{"compound": "lead titanium antimonide (PbTiSb2)", "space_group": "#160", "system": "-1.2% uniaxial strain along [0001]", "method": "DFT (PBE)", "lowest zone-centre optic mode frequency (negative when imaginary) [cm^-1]": 22.76}
{"compound": "gallium nitride (GaN)", "space_group": "#225", "system": "on the lattice of AlN", "method": "HSE06 hybrid DFT", "computed minimum direct energy gap [eV]": 6.213, "experiment": "unstrained GaN (wurtzite, P63mc): band gap 3.5 eV"}
{"compound": "In2PAs", "space_group": "P-4m2", "system": "at 1 GPa", "method": "DFT (PBEsol)", "remark": "without LO-TO splitting", "highest optical phonon frequency at Γ [cm^-1]": 301}
{"compound": "lutetium aluminum oxide (LuAl3O6)", "space_group": "#146", "method": "DFT (PBE)", "calculated density [g cm⁻³]": 5.992, "average nearest-neighbor distance ⟨dNN⟩ [Å]": 1.911, "lattice parameter a [Å]": 5.026, "c lattice constant [Å]": 13.37, "⟨dNN⟩ (Lu site, 6-fold coordination) [Å]": 2.223}
{"compound": "Si5C", "space_group": "#156", "method": "DFT (PBEsol)", "calculated density [g cm⁻³]": 2.546, "average nearest-neighbor distance ⟨dNN⟩ [Å]": 2.125, "lattice parameter a [Å]": 3.571, "c lattice constant [Å]": 9.004, "average distance from the Si site to the atoms in its nearest-neighbour shell [Å]": 2.237}
{"compound": "Li2BiAsF12", "space_group": "#2", "system": "+1% uniaxial strain along [001]", "method": "revTPSS", "computed minimum direct energy gap [eV]": 2.992}
{"compound": "GeSb2Te4", "system": "sheet, -2% biaxial strain in its plane", "method": "DFT (PBE)", "remark": "doubtful", "EA [eV]": 3.91}
{"compound": "zirconium tantalum titanium silicide (ZrTa2TiSi4)", "space_group": "#47", "system": "at 1.5 GPa", "method": "revPBE", "electronic density of states near the Fermi level (within about 0.2 eV) [states/eV per atom]": 0.477}